Simulation summary

Pd2GeSi in No. 31 / PET-MAD-S 1.6 (machine-learned potential) / formation energy: -0.5 eV per atom
low cristobalite (SiO2), (001) slab, 5.2 Å thick film / r2SCAN+D3(BJ) / ionization energy: 8.3 eV; vs expt.: SiO2 (amorphous): ionisation energy = 9.4 eV
MgAg in No. 166, (10-10) slab, 6.1 Å thick film / PBEsol / surface energy: 0.9 J/m²
Cd3SSeTe in Cm / PET-MAD-S 1.6 (machine-learned potential) / volume: 30 Å³ per atom
Ag2Mg4Ga2Se3S5 in No. 1 / PBEsol / electron effective mass: 0.18 electron masses
NaSrAs in No. 189, (10-10) slab, 20.2 Å thick film / PBEsol / electron affinity: 2.3 eV
VCr3O4Cl4, isolated sheet / PBE / mean distance to the nearest neighbour: 2.100 Å / height between the outermost atoms: 5.139 Å / lattice constant a: 6.483 Å / lattice constant b: 7.708 Å / mean distance from Cr to its 4 nearest neighbours: 2.014 Å / mean distance from V to its 4 nearest neighbours: 2.042 Å
YInAl6O12 in No. 1 / r2SCAN / volume: 11 Å³ per atom
WMoO6 in Pm, sheet, 2 layers / PBE (remark: doubtful) / ionization energy: 8.7 eV
B2PAs in No. 115, neutral hydrogen at an interstitial site, 32-atom simulation cell, with respect to the elemental phases / LDA (remark: doubtful: it includes the strain energy of another functional's geometry) / formation energy: 1.9 eV
KCl, (001) slab, 18.7 Å thick film / PBE+D3(BJ) / ionization energy: 6.2 eV; vs expt.: KCl (Fm-3m): ionisation energy = 8.72 eV (photoelectric threshold)
Na3LiC4 in Pmm2 / PBE / electron effective mass: 0.81 electron masses
GaAlP2 in No. 115 / PBE / volume: 21 Å³ per atom
CdHgSSe in R3m, (11-20) surface, 6.3 Å film / PBE / ionization energy: 5.4 eV
BiSI in No. 62, neutral sulfur-site vacancy, 24-atom simulation cell / HSE06@PBE / calculated widest gap near the Fermi level: 2.138 eV / calculated gap between filled and empty levels: 2.138 eV; vs expt.: undoped BiSI (Pnma): band gap = 1.63 eV (band-edge photoluminescence peak at room temperature)
Sb2STe2 in R3m, neutral Te vacancy (3-fold site), 35-atom cell / vdW-DF-cx / calculated gap between filled and empty levels: 0.197 eV
RuNiGaAl in No. 99, (110) slab, 6.3 Å thick film / PBEsol / work function: 4.8 eV
Mg2Zn2SiGeS8 in No. 12, neutral sulfur-site vacancy (next to 1 Mg, 1 Si and 2 Zn), 28-atom simulation cell, with respect to the elemental phases / r2SCAN+SOC (remark: doubtful: it includes the strain energy of another functional's geometry) / formation energy: 1.6 eV
GaBAl6P8 in No. 1 / PET-OMat-S (machine-learned potential) / shear modulus (Hill average): 53.13 GPa / Young's modulus (Hill average): 132.2 GPa / highest zone-centre vibration of the computed cell: 592.7 cm⁻¹ / energy of mixing from GaAl3P4 and BAl3P4 in the Cc structure: 4.448 meV/atom / Poisson's ratio (Hill average): 0.245 / Vickers hardness (empirical estimate): 8.022 GPa
Al2PAs in No. 160, germanium-on-phosphorus substitution, +1.2% biaxial strain in the (0001) plane (cubic {111}), 1 in 7 substituted / PBEsol / lattice constant a: 3.989 Å / lattice constant c: 19.22 Å / mean distance from the doped site to its 4 nearest neighbours: 2.467 Å / change in volume per atom: 0.135 %
In3AlN4 in P3m1, (11-20) surface, 6.9 Å film / PBEsol / surface energy: 1.4 J/m²
CsRbO6Cl2 in No. 160, selenium-on-chlorine substitution (site 2 of 2), sublattice concentration 1/6 / LDA / calculated widest gap near the Fermi level: 4.110 eV / calculated gap between filled and empty levels: 0.514 eV
AlBN2, film with its surfaces parallel to the (11-20) planes, ~8 Å thick ({110} of the parent cubic lattice), outermost Al replaced by Sb / PBEsol0 / calculated band gap: 4.5 eV
α-cristobalite GeO2 in No. 92, (001) slab, 7.3 Å thick film / PBE / surface energy: 1.4 J/m²